DFT results

r2SCAN+U predicts that triclinic BiMnO(AsO4) (P-1, triclinic) (T = 600 K) has a lattice thermal conductivity along the a axis of 1.7 W m-1 K-1, a lattice thermal conductivity along the b axis of 1.7 W m-1 K-1 and a lattice thermal conductivity along [001] of 1.5 W m-1 K-1.
r2SCAN+rVV10 gives tetragonal MgSnSb2 (I-42d, tetragonal) (T = 600 K) a lattice contribution to the thermal conductivity of 3.3 W m-1 K-1, a κL (isotopically pure) of 3.4 W m-1 K-1, a phonon thermal conductivity for a grain size of 100 nm of 1.6 W m-1 K-1, a lattice thermal diffusivity αL of 2.8 mm²/s, an isochoric volumetric heat capacity of 1.19 MJ/(m³ K) and an anharmonic linewidth/frequency (heat-capacity-weighted, %) of 2.6.
DFT (r2SCAN) predicts that tetragonal Cu2InGaSe4 (I-42m, tetragonal) (T = 300 K) has a lattice contribution to the thermal conductivity of 6.9 W m-1 K-1, a κL (isotopically pure) of 6.9 W m-1 K-1, a phonon thermal conductivity for a grain size of 100 nm of 2.7 W m-1 K-1, a lattice thermal diffusivity αL of 4.0 mm²/s, an isochoric volumetric heat capacity of 1.71 MJ/(m³ K) and an anharmonic linewidth/frequency (heat-capacity-weighted, %) of 2.8.
r2SCAN+rVV10 gives monoclinic CsRbVS3 (C2/m, monoclinic) (T = 300 K) a lattice thermal conductivity along the a axis of 0.76 W m-1 K-1, a lattice thermal conductivity along the b axis of 0.96 W m-1 K-1 and a lattice thermal conductivity along [001] of 0.72 W m-1 K-1.
r2SCAN+rVV10 predicts that 3R-molybdenum sulfide selenide (R3m, rhombohedral) (T = 600 K) has a lattice thermal conductivity along the a axis of 33 W m-1 K-1, a lattice thermal conductivity along the b axis of 33 W m-1 K-1 and a lattice thermal conductivity along [001] of 1.5 W m-1 K-1.
r2SCAN+rVV10 gives monoclinic Ba2GeTe5 (Cm, monoclinic) (T = 300 K) a lattice thermal conductivity along the a axis of 0.35 W m-1 K-1, a lattice thermal conductivity along the b axis of 0.51 W m-1 K-1 and a lattice thermal conductivity along [001] of 0.34 W m-1 K-1.
r2SCAN+rVV10 gives trigonal manganese disulfide (MnS2) (P-3m1, trigonal) (T = 300 K) a lattice thermal conductivity along the a axis of 59 W m-1 K-1, a lattice thermal conductivity along the b axis of 59 W m-1 K-1 and a lattice thermal conductivity along [001] of 3.2 W m-1 K-1.
r2SCAN+U gives 2H-cuprous chromite (T = 300 K) a lattice contribution to the thermal conductivity of 72 W m-1 K-1, a κL (isotopically pure) of 74 W m-1 K-1, a phonon thermal conductivity for a grain size of 100 nm of 28 W m-1 K-1, a lattice thermal diffusivity αL of 25 mm²/s, an isochoric volumetric heat capacity of 2.83 MJ/(m³ K) and an anharmonic linewidth/frequency (heat-capacity-weighted, %) of 0.66. Experiment gives CuCrO2 (R-3m) a thermal conductivity of 5.5 W/(m K) (polycrystal, 300 K).
r2SCAN+rVV10 predicts that BaSrMgSbAs (Cmc21) (at 300 K) has a lattice contribution to the thermal conductivity of 2.1 W m-1 K-1, a κL (isotopically pure) of 2.1 W m-1 K-1, a phonon thermal conductivity for a grain size of 100 nm of 1.5 W m-1 K-1, a lattice thermal diffusivity αL of 1.7 mm²/s, an isochoric volumetric heat capacity of 1.20 MJ/(m³ K) and an anharmonic linewidth/frequency (heat-capacity-weighted, %) of 1.4.
r2SCAN+U gives trigonal LiCaCrF6 (P-31c, trigonal) (T = 300 K) a lattice thermal conductivity along the a axis of 4.0 W m-1 K-1, a lattice thermal conductivity along the b axis of 4.0 W m-1 K-1 and a lattice thermal conductivity along [001] of 4.2 W m-1 K-1.
r2SCAN+rVV10 gives RbCu3Se2 (P-3m1) (at 300 K) a lattice contribution to the thermal conductivity of 1.4 W m-1 K-1, a κL (isotopically pure) of 1.4 W m-1 K-1, a phonon thermal conductivity for a grain size of 100 nm of 1.3 W m-1 K-1, a lattice thermal diffusivity αL of 0.92 mm²/s, an isochoric volumetric heat capacity of 1.52 MJ/(m³ K) and an anharmonic linewidth/frequency (heat-capacity-weighted, %) of 5.5.
DFT (r2SCAN) predicts that SrCuAs (P63/mmc) (at 600 K) has a lattice thermal conductivity along the a axis of 2.9 W m-1 K-1, a lattice thermal conductivity along the b axis of 2.9 W m-1 K-1 and a lattice thermal conductivity along [001] of 2.0 W m-1 K-1.
r2SCAN+rVV10 gives orthorhombic Ba3OTe2 (Pnma, orthorhombic) (T = 600 K) a lattice thermal conductivity along the a axis of 0.53 W m-1 K-1, a lattice thermal conductivity along the b axis of 0.92 W m-1 K-1 and a lattice thermal conductivity along [001] of 0.50 W m-1 K-1.
r2SCAN+U gives orthorhombic Sr2MnAlO5 (Ima2, orthorhombic) (T = 300 K) a lattice thermal conductivity along the a axis of 2.0 W m-1 K-1, a lattice thermal conductivity along the b axis of 3.2 W m-1 K-1 and a lattice thermal conductivity along [001] of 4.1 W m-1 K-1.
DFT (r2SCAN) gives alpha-terbium(III) sulfide (T = 300 K) a lattice thermal conductivity along the a axis of 2.9 W m-1 K-1, a lattice thermal conductivity along the b axis of 4.5 W m-1 K-1 and a lattice thermal conductivity along [001] of 2.9 W m-1 K-1.
DFT (r2SCAN) gives monoclinic CaMoN3 (C2/m, monoclinic) (T = 300 K) a lattice thermal conductivity along the a axis of 5.2 W m-1 K-1, a lattice thermal conductivity along the b axis of 10 W m-1 K-1 and a lattice thermal conductivity along [001] of 7.1 W m-1 K-1.
DFT (r2SCAN) predicts that stannite copper zinc germanium selenide (T = 300 K) has a lattice thermal conductivity along the a axis of 7.4 W m-1 K-1, a lattice thermal conductivity along the b axis of 7.4 W m-1 K-1 and a lattice thermal conductivity along [001] of 6.4 W m-1 K-1. As measured, Cu2ZnGeSe4 (phase not stated) has a thermal conductivity of 3.21 W/(m K) (300 K).
DFT (r2SCAN) gives hexagonal LuCuO2 (P63/mmc, hexagonal) (T = 600 K) a lattice thermal conductivity along the a axis of 8.5 W m-1 K-1, a lattice thermal conductivity along the b axis of 8.5 W m-1 K-1 and a lattice thermal conductivity along [001] of 9.5 W m-1 K-1.
DFT (r2SCAN) gives tetragonal NaMgAs (P4/nmm, tetragonal) (T = 300 K) a lattice contribution to the thermal conductivity of 2.3 W m-1 K-1, a κL (isotopically pure) of 2.4 W m-1 K-1, a phonon thermal conductivity for a grain size of 100 nm of 1.9 W m-1 K-1, a lattice thermal diffusivity αL of 1.4 mm²/s, an isochoric volumetric heat capacity of 1.70 MJ/(m³ K) and an anharmonic linewidth/frequency (heat-capacity-weighted, %) of 5.6.
r2SCAN+rVV10 predicts that tetragonal Ag2MgSnTe4 (I-42m, tetragonal) (T = 300 K) has a lattice thermal conductivity along the a axis of 1.1 W m-1 K-1, a lattice thermal conductivity along the b axis of 1.1 W m-1 K-1 and a lattice thermal conductivity along [001] of 0.84 W m-1 K-1.
r2SCAN+rVV10 predicts that rhombohedral CdAlAsSe (R3m, rhombohedral) (T = 600 K) has a lattice contribution to the thermal conductivity of 4.8 W m-1 K-1, a κL (isotopically pure) of 4.9 W m-1 K-1, a phonon thermal conductivity for a grain size of 100 nm of 3.2 W m-1 K-1, a lattice thermal diffusivity αL of 3.0 mm²/s, an isochoric volumetric heat capacity of 1.62 MJ/(m³ K) and an anharmonic linewidth/frequency (heat-capacity-weighted, %) of 2.3.
r2SCAN+rVV10 predicts that monoclinic Hf2TeS6 (C2/m, monoclinic) (T = 300 K) has a lattice contribution to the thermal conductivity of 4.1 W m-1 K-1, a κL (isotopically pure) of 4.1 W m-1 K-1, a phonon thermal conductivity for a grain size of 100 nm of 2.6 W m-1 K-1, a lattice thermal diffusivity αL of 2.5 mm²/s, an isochoric volumetric heat capacity of 1.60 MJ/(m³ K) and an anharmonic linewidth/frequency (heat-capacity-weighted, %) of 5.5.
DFT (r2SCAN) predicts that monoclinic Sr2ZnPN (P21/m, monoclinic) (T = 600 K) has a lattice thermal conductivity along the a axis of 1.9 W m-1 K-1, a lattice thermal conductivity along the b axis of 2.9 W m-1 K-1 and a lattice thermal conductivity along [001] of 1.6 W m-1 K-1.
r2SCAN+U predicts that CuCoO3 (R-3) (at 300 K) has a lattice thermal conductivity along the a axis of 36 W m-1 K-1, a lattice thermal conductivity along the b axis of 36 W m-1 K-1 and a lattice thermal conductivity along [001] of 38 W m-1 K-1.